First-principles data

Within PET-OMat-S (machine-learned potential), Pt8AgAu (space group P2/m) is found to have an enthalpy of formation of -0.01 eV per atom.
Within vdW-DF3-opt2, Bi₄Se₃ (space group R3̄m) is found to have a volume per atom of 30.5 Å^3/atom. Measurements on Bi4Se3 (R-3m) find a volume of 30.08 Å³/atom (diffraction).
Within HSE06, B₇N₅As₂ (space group I4̄m2) (lattice parameters set to B₇N₅P₂ values) is found to have a theoretical minimum vertical band gap of 0.999 eV.
Within PBEsol, V2Rh (space group Fd-3m) (remark: without LO-TO splitting) is found to have a maximum zone-center phonon frequency (no LO-TO splitting) of 489 cm^-1.
Within vdW-DF2, HfNiGe (space group Pnma) is found to have a density of states within about 0.4 eV of the Fermi energy of 0.402 states/eV per atom.
Within rMS-RPBEl, Al₄SrBaO₈ (space group P3̄1m) is found to have an enthalpy of formation of -2.95 eV per atom.
Within r2SCAN, Ni3In (space group P63/mmc) (-2.4% uniaxial strain along [1-100]) is found to have an a of 5.209 Å, a unit-cell edge length c of 4.201 Å, a crystallographic density Dx of 9.613 g/cm3, a mean NN distance of 2.499 Å, a shortest Ni–neighbor distance in the first coordination shell of 2.463 Å and a maximum first-shell bond length around nickel of 2.876 Å. When unstrained Ni3In (P63/mmc) is measured, a = 5.332, c = 4.234 Å.
Within vdW-DF2, Co2WSi6 (space group C222) is found to have a density of states within about 0.2 eV of the Fermi energy of 0.735 states/eV per atom.
Within PBEsol+D3(BJ), Rb₂SCl₆ (space group Fm3̄m) (uniaxial [111] strain of -0.5%) is found to have a strain energy per atom of 0.066 meV atom⁻¹ and an applied uniaxial stress (σ > 0 for tension) of -0.175 GPa.
Within LDA+SOC, BiHg₃ClI₂ (space group Pm) (lattice parameters set to Cd₃BiClI₂ values) (remark: without LO-TO splitting) is found to have a maximum zone-center phonon frequency (no LO-TO splitting) of 215 cm^-1.
Mo₇Ta (space group Im3̄m) was studied in r2SCAN+SOC, where its volume per atom equals 15.9 Å^3/atom.
BeSrSbH (space group P3m1) (uniaxial [0001] strain of -3%) was studied in HSE06, where its volume per atom equals 18.6 Å^3/atom.
Within r2SCAN, ordered In₀.₈Ga₀.₂As (space group Imm2) (uniaxial [100] strain of -3%) is found to have a strain energy per atom of 6.753 meV atom⁻¹ and an applied uniaxial stress (σ > 0 for tension) of -2.678 GPa.
Within HSE06, Ni₂RhSc (space group P4/mmm) (remark: doubtful: it relaxed to a cell whose proportions differ from the given one's by over 8%) is found to have a B0 of 143 GPa.
Within PBEsol+SOC, RbScTe2 (space group P-3m1) is found to have a theoretical energy gap of 0.54 eV.
WNb₂B₆ (space group R3̄m) was studied in optB88-vdW, where its enthalpy of formation equals -0.47 eV per atom.
VIn3O4Cl4 (space group Fmm2) was studied in rVV10 (remark: doubtful: the gap is so narrow that the bands may be inverted), where its me* equals 0.40 m0.
La3O4Br (space group P4/mmm) was studied in r2SCAN, where its enthalpy of formation equals -3.54 eV per atom.
Au7Rh (space group Fm-3m) was studied in r2SCAN, where its crystallographic density Dx equals 18.07 g/cm3, its mean NN distance equals 2.887 Å, its a equals 8.166 Å and its avg. NN distance at the Au site (12 neighbors) equals 2.887 Å.
Within HSE06, NiIrZrZn (space group F4̄3m) is found to have a density of states within about 0.2 eV of the Fermi energy of 0.520 states/eV per atom, a Fermi velocity averaged over the Fermi surface of 5.367 10⁵ m/s, a single-crystal elastic constant C11 of 140.5 GPa, a single-crystal elastic constant C12 of 202.7 GPa and a single-crystal elastic constant C44 of 75.24 GPa.
Within GW (G₀W₀@r2SCAN), hexagonal diamond Si (ε_biax = +2% in the (112̄0) plane, all other strains zero) is found to have a theoretical energy gap of 0.99 eV. Experimentally, unstrained Si (4-layer polytype, P63/mmc) has a band gap of 1.2 eV (optical transmission).
Ti₂K₂F₄Br₃Cl (space group I4mm) was studied in PBEsol, where its enthalpy of formation equals -2.44 eV per atom.
Within MACE-MPA-0+D3(BJ) (machine-learned potential), AuLi₄I₂Cl (space group P2/m) is found to have a Hill shear modulus of 16.07 GPa, a modulus of elasticity (Hill average) of 40.18 GPa, a VRH Poisson's ratio of 0.250, a vL (polycrystal) of 3.119 km s⁻¹, a S-wave velocity of the polycrystalline material of 1.801 km s⁻¹ and a Debye temperature from elastic constants of 214.0 K.
Within PBEsol, MoBaO₄ (space group I4₁/amd) is found to have a lowest optical phonon frequency at Γ (imaginary shown as negative) of 60.54 cm^-1, a mean high-frequency relative permittivity of 3.198, a Tr(κL)/3 at 300 K of 2.869 W/(m K), a lattice thermal conductivity κ⊥ (normal to c) at 300 K of 2.285 W/(m K), an average lattice thermal conductivity of the isotopically pure crystal at 300 K of 2.880 W/(m K) and a long-wavelength refractive index n∞ averaged over polarisation directions of 1.788.